Computed values

We ran GGA-PBEsol on TiPtCoCu intermetallic in Pmmm and found that its volume per atom is 12.7 A^3/atom.

We ran PBEsol+SOC on uranium copper arsenide (UCuAs2) in P4/nmm and found that its magnetic moment per atom is 0.42 μB per atom. When UCuAs2 (P4/nmm) is measured, the net moment is 0.318 μB/atom (by magnetic measurements, on a single crystal).

We ran SevenNet-0 (machine-learned potential) on Ag2TiN2 in P-3m1 and found that its C11 is 205.2 GPa, its C12 is 97.09 GPa, its C13 is 82.51 GPa, its C33 is 204.5 GPa and its C44 is -18.66 GPa.

We ran HSE on strontium lead telluride (SrPb2Te3) in P-3m1 and found that its calculated smallest direct gap is 1.724 eV and its median energy of optical transitions is 3.376 eV.

When Cs2SnCl2At2 in I4/mmm (at 0.5 GPa) is calculated with mTASK, the hole eff. mass (directional harmonic avg.) is 0.335 m_e.

When calcium indium aluminum fluoride (CaInAlF6) in P312 is calculated with GGA-PBEsol, the C13 is 22.01 GPa, the C33 is 28.10 GPa, the C44 is 9.56 GPa, the Poisson's ratio νH in the Hill approximation is 0.363, the longitudinal sound speed in the polycrystalline material is 3.836 km/s and the isotropic aggregate VS is 1.781 km/s.

When Co4Ag3 intermetallic in R-3m is calculated with r²SCAN, the calculated Eg is 0.00 eV.

We ran HSE on Rb2In2As2O in C2/m and found that its unit-cell edge length a is 13.06 Å, its b is 4.299 Å, its unit-cell edge length c is 8.149 Å, its volumetric mass density is 4.794 g cm⁻³, its average nearest-neighbor distance ⟨dNN⟩ is 2.546 Å and its lattice angle β of the conventional cell is 121.0 °.

When Sc3VHf3N8 in R-3m is calculated with GGA-PBEsol, the volume per atom is 11.4 A^3/atom.

We ran GGA-PBEsol on cesium copper rhodium fluoride (Cs2CuRhF6) in Fm-3m (remark: without LO-TO splitting) and found that its highest phonon wavenumber at q = 0 (without LO–TO splitting) is 402 cm⁻¹.

When strontium lanthanum titanium oxide (SrLa2TiO6) in R-3 (keeping the SrLa2SnO6 lattice) is calculated with r²SCAN, the ΘD (elastic) is 394.4 K.

When CaB2Se4 in I4/m is calculated with r²SCAN, the hole eff. mass (directional harmonic avg.) is 0.756 m_e.

We ran r²SCAN on scheelite-type zirconium orthogermanate and found that its volume per atom is 10.5 A^3/atom. Experiment gives it a volume of 10.41 Å³/atom (diffraction).

When Sr2SnP2 in Immm is calculated with GGA-PBEsol, the ΔHf is -0.83 eV/atom.

We ran r2SCAN+rVV10 on TiV3S2Se4Te2 in P3m1 and found that its magnetic moment per atom is 0.35 μB per atom.

We ran GGA-PBEsol on RhMn3Ag2 intermetallic in Amm2 (remark: not the ground state) and found that its ΔHf is 0.32 eV/atom.

When YPd5Al4 intermetallic in P4/mmm is calculated with HSE, the volume per atom is 15.5 A^3/atom.

When Mg3Sn3Se4Te2 in C2/m is calculated with r²SCAN, the volumetric mass density is 5.297 g cm⁻³, the average nearest-neighbor distance ⟨dNN⟩ is 2.875 Å, the unit-cell edge length a is 13.10 Å, the b is 5.991 Å, the unit-cell edge length c is 8.364 Å and the lattice angle β of the conventional cell is 107.2 °.

We ran GGA-PBEsol on Mg4IrCu3 intermetallic in P4/mmm (remark: without LO-TO splitting) and found that its highest phonon wavenumber at q = 0 (without LO–TO splitting) is 318 cm⁻¹.

We ran GGA-PBEsol on yttrium tin telluride (Y4SnTe4) in C2/m and found that its volume per atom is 31.2 A^3/atom.

We ran rVV10 on C3H20Cl2N2O5Pt in P-1 (under 0.5 GPa) and found that its calculated Eg is 1.80 eV.

When Ca2In3Cu2 intermetallic in C2/m is calculated with AM05, the DOS within ~0.2 eV of EF is 0.445 states/eV per atom.

We ran vdW-DF on Hf3WS6Se2 in C2/m (remark: doubtful: it includes the strain energy of another functional's geometry) and found that its ΔHf is -1.35 eV/atom.

When Na3RbK2Bi2 in P3m1 is calculated with HSE, the calculated smallest direct gap is 0.272 eV.